First-principles data

PET-OMat-S (machine-learned potential) predicts that Mo3WN4 (P-6m2) (-0.8% uniaxial strain along [11-20]) has an atomic volume of 10.2 Å^3/atom.
HISS+SOC predicts that Y3Cd2Ag (No. 123) has an atomic volume of 25.7 Å^3/atom.
LAK predicts that LaPdSi (No. 187) (-2.4% uniaxial deformation along [1-100]) has an atomic volume of 23.3 Å^3/atom.
DFT (r2SCAN) gives NdPt2 (No. 227) an atomic volume of 19.5 Å^3/atom. As measured, it has a volume of 18.98 Å³/atom (diffraction).